First-principles data

With PET-OMat-S (machine-learned potential), we obtain for ZnHgSTe (P3m1, no. 156) a Hill-averaged shear modulus G$_H$ of 18.33 GPa, an E$_{VRH}$ of 48.41 GPa, a single-crystal elastic constant C11 of 70.98 GPa, a single-crystal elastic constant C12 of 35.52 GPa, a single-crystal elastic constant C13 of 26.13 GPa and a single-crystal elastic constant C33 of 88.04 GPa. Calculations on In$_8$P$_3$As$_2$Sb$_3$ (Pm, no. 6) with SevenNet-0 (machine-learned potential) yield a bulk modulus of 41 GPa. With DFT-PBEsol, we obtain for In4PSb3 (P3m1) (+0.8% biaxial strain in the (0001) plane) an out-of-plane strain ε$_⊥$ for the (0001) orientation of -0.443 %. Calculations on Mg2Br3I (P3m1) (at 2 GPa) with PBE+D3(BJ) yield a volume change of -7.750 %. Calculations on MoS$_2$ (P2$_1$/m, no. 11) with r2SCAN+D3(BJ) yield a mean distance d$_{avg}$ of the 3 nearest atoms from the S site of 2.430 Å. With BLYP, we obtain for FeBaO$_3$ (Pm$\bar{3}$m, no. 221) (FM spin arrangement) a net spin moment of 0.74 μB per atom. When FeBaO3 (cubic perovskite, Pm-3m) is measured, the saturation moment per atom is 0.7 μB (powder, in a saturating field, magnetisation). With PET-OMat-S (machine-learned potential), we obtain for Al$_3$Cu$_2$ (P$\bar{3}$m1, no. 164) (+0.8% equibiaxial strain in (0001)) (remark: without LO-TO splitting) a maximum zone-center phonon frequency (no LO-TO splitting) of 341 cm⁻¹. With DFT-PBE, we obtain for A15 V3Pt (Pm-3n) a crystallographic density D$_x$ of 10.38 g cm⁻³, a nearest-neighbor distance averaged over all atoms of 2.476 Å, a cell length a of 4.811 Å and a mean distance d$_{avg}$ of the 12 nearest atoms from the Pt site of 2.689 Å. In the lab, it shows a = 4.808 Å (cubic). Calculations on Sc$_2$ZnGeO$_6$ (P$\bar{6}$m2, no. 187) with MACE-MPA-0 (machine-learned potential) yield a Hill-averaged shear modulus G$_H$ of 42.05 GPa, an E$_{VRH}$ of 114.2 GPa, a single-crystal elastic constant C11 of 209.8 GPa, a single-crystal elastic constant C12 of 145.5 GPa, a single-crystal elastic constant C13 of 105.7 GPa and a single-crystal elastic constant C33 of 135.8 GPa. With r2SCAN+rVV10, we obtain for PtIrO$_4$ (P$\bar{3}$m1, no. 164) a volume of 11.5 Å³/atom. With HSE06+D3(BJ)-ATM, we obtain for AlGa$_2$In$_3$Sb$_6$ (C222, no. 21) a computed VBM–CBM gap of 0.66 eV. With DFT-PBEsol, we obtain for HfZrO4 (R-3m) a formation energy from the elements of -3.54 eV atom⁻¹. Calculations on ScLiSe$_2$ (Imma, no. 74) with SevenNet-l3i5+D3(BJ) (machine-learned potential) yield a Hill-averaged shear modulus G$_H$ of 35.15 GPa, an E$_{VRH}$ of 88.53 GPa, a maximum zone-centre phonon frequency ω$_{max}$ of the modelled cell of 274.8 cm⁻¹, a ν (Hill average) of 0.259, a longitudinal wave speed c$_L$ in a polycrystal of 4.939 km s⁻¹ and a transverse wave speed c$_T$ in a polycrystalline solid of 2.816 km s⁻¹. Calculations on PrErFeSi2 (C2/m) with DFT-PBE yield a volume of 20.0 Å³/atom. Calculations on BaCaZr2O6 (P4/mmm) (on the lattice of BaSrZr2O6) with r2SCAN0 yield a computed direct band gap of 6.310 eV. With PBE0, we obtain for zinc-blende GaP (F-43m) a computed VBM–CBM gap of 2.98 eV. In experiments on it, the band gap is 2.3 eV (zinc-blende, indirect).